| Compound | Space group | Functional | Remark | Result | measured |
|---|---|---|---|---|---|
| LaNiZn4 | P-6m2, no. 187 | r²SCAN | - | average volume per atom 16.9 Å³ per atom | - |
| KAlSe2(110) | I4/mcm, no. 140 | r²SCAN | may be polar | surface energy γ 1.02 J/m^2 | - |
| AuSn3Se2 | I4/mmm, no. 139 | r²SCAN+rVV10 | - | crystallographic density Dx 7.97 g/cm^3; formation energy ΔEcp relative to the most competing phases 44 meV atom⁻¹; crystal binding energy relative to isolated atoms 3.59 eV atom⁻¹; total density of states (TDOS) at EF 0.27 per eV per atom | - |
| rhombohedral Sb2Se3(0001) | - | RPBE | - | adsorption energy of atomic hydrogen at the GGA-RPBE level 1.19 eV | - |
| AlSi2P | I-42d | HSE06 | - | average volume per atom 20.6 Å³ per atom | - |
| wurtzite GaN | - | HSE06+D3 | - | ΔEf -0.66 eV atom⁻¹ | formation enthalpy -100 kJ/mol, or -0.54 eV/atom |
| La2Ir7 | R-3m | r²SCAN | - | crystallographic density Dx 16.39 g/cm^3; formation energy ΔEcp relative to the most competing phases 20 meV atom⁻¹; crystal binding energy relative to isolated atoms 6.92 eV atom⁻¹; total density of states (TDOS) at EF 0.88 per eV per atom | - |
| (H3O)4HfWF12 | C2/m, no. 12 | r²SCAN+rVV10 | the magnetic order is undecided | net magnetization 0.07 μB/atom | - |